Computed values

GdZn2 (#227), uniaxial strain ∥ [110]: +2%
functional: DFT (PBEsol)
cell volume per atom: 18.7 Å3/atom

Al5As4Sb (#82)
functional: vdW-DF2
cell volume per atom: 26.2 Å3/atom

SrGeV2O8 (#147)
functional: DFT (PBEsol)
cell volume per atom: 13.7 Å3/atom

Ni3P (I-4)
functional: MACE-MPA-0 (machine-learned potential)
cell volume per atom: 11.0 Å3/atom
measured: volume 10.98 Å³/atom (diffraction)

FeCoPI (Pmm2)
functional: DFT-LDA
cell volume per atom: 17.2 Å3/atom

FeSbO4 (I41md)
functional: r2SCAN meta-GGA
cell volume per atom: 11.0 Å3/atom

manganese bromide (MnBr2) (#12)
functional: rVV10
cell volume per atom: 26.7 Å3/atom

BaCo2Si (Pmmn)
functional: r2SCAN meta-GGA
cell volume per atom: 20.8 Å3/atom